{"compound": "spinel cadmium dichromium tetraoxide", "method": "rev-vdW-DF2", "average volume per atom [A^3/atom]": 11.4, "observed": "volume 11.34 Å³/atom (diffraction)"}